Computed values

With WC, we obtain for Al3NP2 (space group P3m1) (remark: without LO-TO splitting) an ω_max(Γ) of 666 1/cm. Calculations on O (oxygen) (space group P41212) (under 6 GPa) with DFT-LDA (remark: doubtful: it relaxed to a cell whose proportions differ from the given one's by over 8%) yield a magnetization M of 0.81 Bohr magnetons per atom. With LAK, we obtain for La2NP (space group P4/nmm) (at 2 GPa) a calculated electronic band gap of 0.23 eV. With HSE, we obtain for Sc4AsS4 (space group C2/m) an atomic volume of 20.3 Å^3/atom. With rev-vdW-DF2, we obtain for S (sulfur) (space group I4/mmm) an atomic volume of 22.2 Å^3/atom. When S (Fddd) is measured, the volume is 25.76 Å³/atom (298 K, diffraction). Calculations on TlCs2Cl5 (space group I4mm) (ε_[110] = +0.75%, uniaxial) with r2SCAN0 yield a calculated direct gap E_g,dir of 4.626 eV, an energy relative to the unstrained structure of 0.031 meV/atom and a σ (uniaxial, tension positive) of 0.078 GPa. Calculations on Sb3AsP12 (space group R3m) with rev-vdW-DF2 yield a calculated electronic band gap of 0.00 eV. With r²SCAN, we obtain for RhIr3La2Ge4 (space group P-4m2) a ΔE_f of -0.92 eV per atom. Calculations on Ga2GeO5 (space group Pnnm) with GGA-PBEsol yield a calculated direct gap E_g,dir of 2.524 eV. With PBEsol0, we obtain for ZrSn3Se8 (space group P-3m1) (+1.12% shear strain between [11-20] and [0001]) a calculated direct gap E_g,dir of 1.607 eV. Calculations on CuNi2Zr3 (space group P4/mmm) with EAM (force field) yield an elastic stiffness coefficient c44 of 74.87 GPa, a Voigt-Reuss-Hill Poisson ratio ν_VRH of 0.329, a longitudinal wave velocity of the polycrystalline aggregate of 4.834 km s⁻¹, an isotropic aggregate V_S of 2.439 km s⁻¹ and a Debye characteristic temperature from elastic data of 324.2 K. With WC, we obtain for SnCr2Nb6 (space group Imm2) (biaxial ε_∥ = +1.5%, (001) plane) a near-Fermi-level density of states (DOS, window half-width ≈ 0.2 eV) of 1.076 states/eV per atom. With GGA-PBEsol, we obtain for Ga2In2N3As (space group P3m1) (ε_[0001] = -0.8%, uniaxial) an atomic volume of 15.9 Å^3/atom. With PET-OMat-S (machine-learned potential), we obtain for La2SiO5 (lanthanum oxyorthosilicate) (space group C2/c) (biaxial ε_∥ = -3%, (001) plane) an energy relative to the unstrained structure of 13.16 meV/atom and a direction-averaged in-plane stress σ_ip (positive for tension) of -4.027 GPa. With HSEsol, we obtain for PbZnCdO4 (space group P2/m) an optical absorption threshold at 10 per micron of 2.778 eV, a spectral reflectance at 589 nm of 18.10 %, an optical constant n at 589 nm of 2.474, an imaginary refractive index (589 nm) of 0.119, an optical constant n at 193 nm of 2.170 and an imaginary refractive index (193 nm) of 0.746. With GGA-PBEsol, we obtain for CoCd4 (space group Ibam) a lowest q = 0 optical phonon frequency ν_opt (minus sign if imaginary) of 35.61 1/cm. With MACE-MPA-0 (machine-learned potential), we obtain for CaAg2SnSSe3 (space group P1) (remark: without LO-TO splitting) an ω_max(Γ) of 315 1/cm. With PBEsol+DMFT, we obtain for TiCdK2O4 (space group I-4) a largest lasting magnetic moment of any d shell in the paramagnetic regime of 0.038 μ_B and a largest instantaneous d-shell moment m_inst of 1.222 μ_B. With BEEF-vdW, we obtain for K2LaNb5O15 (space group P4/mbm) a reciprocal of the direction-averaged inverse hole effective mass of 2.330 m₀. Calculations on Pd7Fe2 (space group P-62m) (in the unit cell of Fe2Ni7) with GGA-PBEsol yield a magnetization M of 0.86 Bohr magnetons per atom. Calculations on IrLaBa2O6 (space group C2/m) (biaxial ε_∥ = +0.5%, (001) plane) with r²SCAN yield a magnetization M of 0.20 Bohr magnetons per atom. With r²SCAN, we obtain for Y2Pt2In (space group P4/mbm) (+1.5% biaxial strain in the (001) plane) an atomic volume of 22.3 Å^3/atom. With r²SCAN, we obtain for MnMg2IBr5 (space group Cm) (ferromagnetic (010) planes stacked antiferromagnetically) (remark: doubtful: it includes the strain energy of another functional's geometry) an energy difference ΔE with respect to the ferromagnetically initialised state of -1.08 meV per Mn atom. With r²SCAN, we obtain for AlPdCaGe (space group R3m) a ΔE_f of -0.66 eV per atom.